Calculated properties

Task: estimate the GGA-PBEsol result for zinc-blende MnN.
Answer: calculated density 6.153 g/cm^3, mean NN distance 1.821 Å, unit-cell parameter a 4.206 Å and mean distance between the manganese site and the 4 closest atoms 1.821 Å

Q: What does EAM (force field) give for PdFe4 [C2/m, No. 12]?
A: The minimum optical phonon frequency ω_min at the Γ point (imaginary modes negative) is 160.2 cm-1.

Task: estimate the GGA-PBEsol result for InGa4P3Bi2 [R3m, No. 160].
Answer: average DOS within approximately ±0.2 eV of the Fermi level 0.114 states/eV per atom

Q: What does GGA-PBEsol give for Ta3WB3 [R3m, No. 160] (+0.75% uniaxial strain along [0001])?
A: The average DOS within approximately ±0.2 eV of the Fermi level is 0.428 states/eV per atom, the total energy per atom referenced to zero strain is 0.606 meV/atom and the longitudinal stress in uniaxial tension (+) or compression (−) is 2.081 GPa.

Task: estimate the rVV10 result for C13H9BrN2O2S [P21/c, No. 14].
Answer: volume 10.7 Å3/atom
Experimentally, it has a volume of 11.37 Å³/atom (294 K, diffraction).

Q: What does GGA-PBEsol give for VHf2NbO8 [Cmm2, No. 35]?
A: The volume is 11.6 Å3/atom.

Q: What does SevenNet-l3i5 (machine-learned potential) give for LaRuSi2 [Cmcm, No. 63]?
A: The incompressibility is 101 GPa.

Task: estimate the GGA-PBEsol result for ordered GeTe0.5S1.5 [C2, No. 5] (-1% uniaxial strain along [010]).
Answer: m_e* 0.50 m_e